Q: What does r²SCAN give for BaPd4PtAs3 (Cmcm, no. 63)?
A: The net magnetic moment μ is 0.00 μB per atom.

Q: What does PBE0 give for CaBi6Zr6F44 (F-43m, no. 216)?
A: The calculated direct gap Eg^dir is 7.71 eV, the calculated Eg (with SOC) is 6.65 eV, the mass density is 4.08 g/cm3 and the signed distance to the hull of all other phases (positive above) is 34 meV per atom.

Task: estimate the HSE result for Rb2C2O4 (Pbam).
Answer: calculated direct gap Eg^dir 4.75 eV and mass density 3.25 g/cm3

Task: estimate the GGA-PBE result for Tb4Co7Ge6 (Im-3m).
Answer: cell volume per atom 15.9 Å³/atom

Q: What does r2SCAN+rVV10 give for B2 CoGa (Pm-3m)?
A: The largest local moment is 0.70 μ_B, the saturation magnetisation μ_0M_s is 0.00 T, the absolute value of the spin polarization at EF is 0.0 % and the magnetic energy difference ΔE = E_other − EFM (lowest-energy other order) is -37 meV per magnetic atom.

Task: estimate the r²SCAN result for Na(O2)2 (C2/m).
Answer: mass density 2.24 g/cm3, signed distance to the hull of all other phases (positive above) -13 meV per atom and atomisation energy per atom 3.03 eV per atom

Q: What does r²SCAN give for Cd2AuScTe4 (P-3m1, no. 164)?
A: The net magnetic moment μ is 0.00 μB per atom.

Q: What does r2SCAN+U give for NiMnRh2O6 (R3, no. 146) (remark: the magnetic order is undecided)?
A: The net magnetic moment μ is 0.50 μB per atom.

Q: What does r²SCAN give for LaFe2GeP (I4mm, no. 107)?
A: The largest local moment is 2.43 μ_B, the saturation magnetisation μ_0M_s is 0.00 T, the absolute value of the spin polarization at EF is 0.0 % and the magnetic energy difference ΔE = E_other − EFM (lowest-energy other order) is -76 meV per magnetic atom.

Q: What does G0W0 with spin-orbit coupling give for Ra3As2S8 (C2/c, no. 15)?
A: The calculated bandgap is 3.15 eV.

Task: estimate the r²SCAN result for lithium scandium oxide (R-3m, no. 166).
Answer: bulk modulus B 117 GPa

Q: What does r²SCAN give for UPdGe (Pnma, no. 62)?
A: The cell volume per atom is 20.1 Å³/atom.

Q: What does r2SCAN+D4 give for Lu2Te5O13 (P-1, no. 2)?
A: The ΔEf is -1.88 eV per atom.

Q: What does r2SCAN+rVV10 give for ZnCo(OH)4 (Cm, no. 8)?
A: The largest local moment is 2.52 μ_B, the saturation magnetisation μ_0M_s is 0.00 T and the magnetic energy difference ΔE = E_other − EFM (lowest-energy other order) is -17 meV per magnetic atom.

Task: estimate the HSE result for CuAuS (Cmcm, no. 63).
Answer: calculated bandgap 0.61 eV

Q: What does r2SCAN+rVV10 give for β-thallium triborate?
A: The mass density is 4.97 g/cm3, the signed distance to the hull of all other phases (positive above) is 9 meV per atom and the atomisation energy per atom is 6.31 eV per atom.

Task: estimate the GGA-PBEsol result for SbO2F (Pnma, no. 62).
Answer: cell volume per atom 13.9 Å³/atom

Q: What does r²SCAN give for Nb2C3 (I-43d)?
A: The Nb d-band centre (occupied states only) is -4.19 eV.

Task: estimate the r²SCAN result for ThNi8BeSi4 (Cc).
Answer: mass density 8.07 g/cm3, signed distance to the hull of all other phases (positive above) 75 meV per atom, atomisation energy per atom 5.26 eV per atom and density of states at the Fermi level 0.58 per eV per atom

Task: estimate the GGA-PBE result for LiSrP (P63/mmc, no. 194).
Answer: mass density 3.12 g/cm3 and atomisation energy per atom 3.24 eV per atom

Q: What does GGA-PBE give for HoRhSn (P-62m)?
A: The mass density is 10.18 g/cm3, the signed distance to the hull of all other phases (positive above) is -97 meV per atom and the density of states at the Fermi level is 0.66 per eV per atom.

Task: estimate the GGA-PBE result for Li2V5F12 (P312, no. 149).
Answer: cell volume per atom 11.9 Å³/atom

As measured, YNiSn (Pnma) has a volume of 20.23 Å³/atom (diffraction).
Q: What does r²SCAN give for YNiSn (Pnma, no. 62)?
A: The cell volume per atom is 20.2 Å³/atom.

Task: estimate the HSE result for CoFeF6 (P2/m, no. 10).
Answer: bandgap calculated with the HSE06 hybrid functional 3.92 eV